[r²SCAN+rVV10] monoclinic C12H12N6O8 (P21/c): volume = 9.2 A^3/atom; vs measured: volume = 9.86 Å³/atom (293 K, diffraction)
[r²SCAN+rVV10] monoclinic IrSrSb (C2/m): volume = 26.0 A^3/atom
[r²SCAN+rVV10] tetragonal In2BaTe4 (I422): volume = 37.4 A^3/atom
[r²SCAN+rVV10] triclinic NpAg5Br12 (P-1): volume = 28.4 A^3/atom
[r2SCAN] orthorhombic CaSF (Cmce): volume = 17.2 A^3/atom
[r2SCAN] tetragonal InAuCuPt (I-4m2): volume = 16.1 A^3/atom
[r2SCAN] tetragonal Sn3AlZn4Ba2 (P-4m2): volume = 24.6 A^3/atom
[r²SCAN+U] trigonal FeAg2Rb3F9 (P-3m1): volume = 16.3 A^3/atom
[r2SCAN] monoclinic In7Ir4Ca3 (C2/m): volume = 22.1 A^3/atom
[r2SCAN] TmPdIn (P-62m): volume = 21.0 A^3/atom
[r2SCAN] orthorhombic Ir4Y3P4 (Immm): volume = 17.2 A^3/atom
[r2SCAN] monoclinic Au8Cu2Pt (C2/m): volume = 16.3 A^3/atom
[r2SCAN] orthorhombic IrRh2Cr (Amm2): volume = 13.6 A^3/atom
[r²SCAN+rVV10] monoclinic KBrCl6 (C2/m): volume = 29.9 A^3/atom
[r²SCAN+U+rVV10] triclinic MnSeO4·5H2O (P-1): volume = 9.1 A^3/atom
[r2SCAN] CuAgAuZn (I-4m2): volume = 15.0 A^3/atom
[r2SCAN] tetragonal Pd3IrSc2Si4 (P-4m2): volume = 15.9 A^3/atom
[r2SCAN] tetragonal MnCrNb2 (P4/mmm): volume = 14.5 A^3/atom
[r2SCAN] monoclinic Pd3NiTi2HfAs4 (Pm): volume = 16.5 A^3/atom
[r2SCAN] tetragonal Co4La2Ge3Sb (P4mm): volume = 18.2 A^3/atom
[r2SCAN] orthorhombic AuAgYLa (Amm2): volume = 26.1 A^3/atom
[r²SCAN+rVV10] monoclinic C18H14N4S3 (C2/c): volume = 10.4 A^3/atom
[r2SCAN] orthorhombic AuRhNi14 (Amm2): volume = 11.3 A^3/atom
[r2SCAN] CsTl2InF6 (R-3m): volume = 23.3 A^3/atom